DFT results

CaB2O4 in Cccm by PBEsol → average electron effective mass 1.14 m₀
Hf₂SnSiO₈ in Cmm2 by r²SCAN → ΔEf -3.04 eV atom⁻¹
In₃AlN₂As₂ in Cm by r²SCAN → lattice parameter a 14.34 Å, unit-cell parameter b 3.675 Å, length of lattice vector c 6.718 Å, ρ_calc 5.782 g cm⁻³, ⟨dNN⟩ 2.216 Å, angle β between the conventional lattice vectors a and c 117.0 deg
MgCdS2 in Amm2 by DSH → calculated bandgap 3.60 eV
LiCrS₂ in C2/m, at 3 GPa by AM05 → magnetization M 0.00 μ_B/atom
CrPt₅P in P4/mmm, spins alternating (110) planes by r²SCAN-L → magnetization M 0.00 μ_B/atom
NiTi in P31m, +1% uniaxial strain along [0001] by EAM (force field) (remark: doubtful) → elastic strain energy 0.954 meV per atom, longitudinal stress in uniaxial tension (+) or compression (−) 2.135 GPa
TaTi₂ in P6₃/mmc by r²SCAN → V/N 17.2 Å³ per atom
Sr₂Ag₂PSb in P6̄m2, +4.5% biaxial strain in the (10-10) plane by PBEsol → calculated bandgap 0.00 eV
C₂₀H₁₂N₄S₄ in C2/c, at 1 GPa by HSE06+D3(BJ) → calculated smallest direct gap 1.815 eV
C20H8S2 in P21/c, at 4.5 GPa by r²SCAN+D3(BJ) → V/N 8.8 Å³ per atom; vs observed: C20H8S2 (P21/c) at ambient pressure: volume = 10.75 Å³/atom (173 K, diffraction)
Ti2FePd9 in P4/mmm by HSE06 → V/N 14.6 Å³ per atom
BaAuN in C2/c by PET-OMat-S (machine-learned potential) → ΔEf -0.36 eV atom⁻¹
Nb₃VRh₄ in I4/mmm by HISS → N(E) within ~0.2 eV of EF 0.584 states/eV per atom
HgWO4 in I41/a by r²SCAN (remark: doubtful: the cell is unstable against strain in DFT) → stiffness matrix element C44 4.02 GPa, Voigt-Reuss-Hill Poisson ratio ν_VRH 0.449
CoRu₅Sn₆ in C2/m by TM → N(E) within ~0.4 eV of EF 0.909 states/eV per atom, spin polarization around the Fermi energy -26.84 %, maximum spin magnetic moment on a single atom 1.317 μ_B